First-principles data

| Compound | Space group | System | Functional | Remark | Result | experiment |
|---|---|---|---|---|---|---|
| chi-WCo₃ | - | Hf at the W position (HfW), 1 in 6 | HSE12 | doubtful | net spin moment of the cell 16.48 μB; largest spin moment on one atom 1.371 μB | - |
| C1 Si3 Sn1 | Cm | - | PET-OMAD-S (machine-learned potential) | - | bulk modulus 85 GPa | - |
| Al1 Hf2 N1 | R3̄m | - | DFT-PBEsol | without LO-TO splitting | highest zone-center phonon 549 cm-1 | - |
| Ge1 Si2 Sn1 | R3m | neutral Si vacancy (VSi) (next to 4 Ge), 32-atom cell | vdW-DF3-opt2 | - | calculated gap between filled and empty levels 0.000 eV | - |
| Al3 Ga2 P5 | I4̄m2 | S at the P position (SP) (site 1 of 3), 1 in 25 | MS-B86bl | doubtful: it includes the strain energy of another functional's geometry | substitution energy 0.57 eV | - |
| Al1 Ta2 W5 | Pm | - | DFT (r2SCAN) | - | formation energy -0.02 eV/atom | - |
| Mo1 Nb1 Se4 | Pmma | - | MACE-MPA-0 (machine-learned potential) | doubtful: it includes the strain energy of another functional's geometry | formation energy -0.74 eV/atom | - |
| M-type yttrium orthotantalate | - | Mo at the Ta position (MoTa), 25% Mo | hybrid DFT (HSE06) | - | calculated widest gap near the Fermi level 2.233 eV; calculated gap between filled and empty levels 2.046 eV; net spin moment of the cell 1 μB; largest spin moment on one atom 0.551 μB | undoped YTaO4 (C2/c): band gap = 5.0 eV (transmittance) |
| CsZnInP2 | C2/m | - | hybrid DFT (HSE06) | - | calculated band gap 1.59 eV | - |
| shcherbinaite (divanadium pentoxide) | - | Ni at the vanadium position (Ni_V), 1 in 8 | DFT-PBEsol | doubtful: the cell isn't fully relaxed | net spin moment of the cell 1.001 μB; largest spin moment on one atom 0.738 μB | - |
| Ag1 Ba1 Ge1 Mg2 | I4mm | Zn at the Ge position (ZnGe), 1 in 5 | DFT (r2SCAN) | - | lattice constant a 4.622 Å; lattice constant c 11.99 Å; mean distance from the doped site to its 5 nearest neighbours 2.792 Å; change in volume per atom 0.424 % | - |
| NbW3 | Fm-3m | (110) surface, 6.7 Å film | WC | - | work function 4.56 eV | - |